Computed values

Q: What does HSE06+D3 give for Sn₂SiS₂Se₄ [P3m1] (at a pressure of 3 GPa)?
A: The volume is 21.6 Å³ per atom.

Q: What does vdW-DF-cx give for Al₃GaP₂As₂ [Amm2]?
A: The volume is 22.2 Å³ per atom.

Task: estimate the r2SCAN result for AuSnAs [P3m1].
Answer: volume 21.8 Å³ per atom

Task: estimate the PBEsol result for MgZn₃O₄ [Cmmm].
Answer: volume 9.6 Å³ per atom

Q: What does PBEsol+D3(BJ) give for MgZnO₂ [P-6m2]?
A: The volume is 11.0 Å³ per atom.

Task: estimate the HSE06 result for monoclinic Cu₂GeS₃.
Answer: volume 18.6 Å³ per atom

Task: estimate the LDA result for zinc-blende GaSb [F-43m] (-1.5% biaxial strain in the (110) plane).
Answer: volume 27.2 Å³ per atom

Task: estimate the PBEsol result for Cs2Al2As2S [C2/m] (at 4 GPa).
Answer: volume 25.8 Å³ per atom

Q: What does Stillinger-Weber (force field) give for Cd₃ZnSeTe₃ [R3m] (under biaxial strain of -2.25% in the (10-10) plane)?
A: The volume is 30.1 Å³ per atom.

Task: estimate the HSE12s result for Hg₄Se₃Te [Amm2].
Answer: volume 30.8 Å³ per atom

Q: What does PBE0+SOC give for Cd₂Zn₃S₄Se [I-4m2]?
A: The volume is 22.6 Å³ per atom.

As measured, unstrained AgGaTe2 (I-42d) has a volume of 29.51 Å³/atom (diffraction).
Q: What does r2SCAN give for AgGaTe2 [I-42d] (-3% biaxial strain in the (110) plane)?
A: The volume is 29.7 Å³ per atom.

Q: What does PET-OMat-S+D3(BJ) (machine-learned potential) give for CsSrBiBr₆ [P312] (under biaxial strain of -1.6% in the (11-20) plane)?
A: The volume is 42.2 Å³ per atom.

Task: estimate the PBEsol result for ZnZrN₂ [I-42d].
Answer: volume 13.4 Å³ per atom

Task: estimate the r2SCAN result for PtSeO₄ [I-4].
Answer: volume 13.5 Å³ per atom

Task: estimate the r2SCAN result for Ga5NSb4 [Cm].
Answer: volume 24.5 Å³ per atom